First-principles data

CdZnTe2 [P-4m2] by LDA -> volume 29.8 Å³ per atom
AlGaIn3P4As [Cm] by PET-OMat-S+D3(BJ) (machine-learned potential) -> volume 23.7 Å³ per atom
RbCdBr3 [Pm-3m] by MACE-MPA-0 (machine-learned potential) -> volume 35.2 Å³ per atom
HfS2 [I-42d] by GGA-PBE -> volume 32.5 Å³ per atom
SnCs2BrCl2I3 [Cm] by PET-OMAD-S (machine-learned potential) -> volume 38.5 Å³ per atom
Pb2Si3Ge5 [C2] by GGA-PBEsol -> volume 24.7 Å³ per atom
lonsdaleite germanium by GGA-PBE -> volume 23.9 Å³ per atom; vs measured: Ge (Fd-3m): volume = 22.63 Å³/atom (diffraction)
Hg2K3RbO4 [Amm2] by GGA-PBEsol -> volume 21.9 Å³ per atom
SnHgCaSr [I-4m2] by BLYP -> volume 32.5 Å³ per atom
Ti2Co2NiSi4 [P3m1] by GGA-PBEsol -> volume 13.7 Å³ per atom
NiPdGeSi [Pmn21] by SevenNet-l3i5 (machine-learned potential) -> volume 14.5 Å³ per atom
BiSbSe2Te [P2/m] by SevenNet-0+D3(BJ) (machine-learned potential) -> volume 28.9 Å³ per atom
In2AsSb [P-4m2] by r²SCAN -> volume 31.8 Å³ per atom
GaPO4 (gallium orthophosphate) [I-4] by GGA-PBEsol -> volume 15.0 Å³ per atom; vs measured: GaPO4 (P3121): volume = 12.74 Å³/atom (293 K, diffraction)
Sn2ScKO6 [Pmm2] by SevenNet-0 (machine-learned potential) -> volume 14.1 Å³ per atom
Ru3Ti2Al [P-3m1] by GGA-PBEsol -> volume 13.8 Å³ per atom
VN (vanadium mononitride) [P63/mmc] by GGA-PBE -> volume 8.7 Å³ per atom; vs measured: VN (Fm-3m): volume = 8.77 Å³/atom (diffraction)
Pb2Si3C5 [C2] by PET-OMat-S (machine-learned potential) -> volume 13.2 Å³ per atom
Nb4Li3NaO12 [R3] by GGA-PBE -> volume 11.9 Å³ per atom
Ag4Mg2SiGeTe8 [C2] by LDA -> volume 29.9 Å³ per atom
CrTi3N4 [C2/m] by SevenNet-0 (machine-learned potential) -> volume 9.4 Å³ per atom
InGaSe2 [P4/mmm] by PET-MAD-S 1.6 (machine-learned potential) -> volume 23.0 Å³ per atom
CuGaS2 [Pmn21] by GGA-PBE -> volume 19.4 Å³ per atom; vs measured: CuGaS2 (I-42d): volume = 18.75 Å³/atom (diffraction)
SnCoTh [P-62m] by r²SCAN -> volume 21.0 Å³ per atom